Computed values

- monoclinic Mg2CdCaTe4 (magnesium cadmium calcium telluride) in Cm: SevenNet-0 (machine-learned potential) atomic volume 37.5 Å3/atom
- SrCdRuO4 in I4mm: DFT-PBEsol atomic volume 12.8 Å3/atom
- rhombohedral Al3B2P3Sb2 in R3m, at p = 4 GPa: revPBE atomic volume 19.5 Å3/atom
- triclinic SbI3Cl8 in P-1, under uniaxial strain of +0.5% in the [100] direction: PBE+D3(BJ) atomic volume 32.0 Å3/atom [observed: unstrained SbI3Cl8 (P-1): volume = 31.29 Å³/atom (diffraction)]
- tetragonal Pb2ZrSnO6 (lead zirconium tin oxide) in P4mm, P4mm configuration, 33% heteroatomic pairs: PET-OMat-S (machine-learned potential) atomic volume 14.6 Å3/atom
- orthorhombic intermetallic NbLi in Pmma: DFT (r2SCAN) atomic volume 17.6 Å3/atom
- trigonal ZrSiC2 in P3m1: DFT-PBEsol atomic volume 13.1 Å3/atom
- rhombohedral intermetallic PtAu in R-3m: DFT-PBEsol atomic volume 16.0 Å3/atom
- cubic Mg3Ni3As4 (magnesium nickel arsenide) in P-43m: DFT-PBEsol atomic volume 18.0 Å3/atom
- Hg2Ge in Fm-3m: DFT (r2SCAN) atomic volume 24.6 Å3/atom
- monoclinic Ge6SSe3Te2 in Pm: DFT (LDA) atomic volume 22.5 Å3/atom
- tetragonal PbCaTi2O6 (lead calcium titanium oxide) in I-42m: MACE-MPA-0 (machine-learned potential) atomic volume 12.1 Å3/atom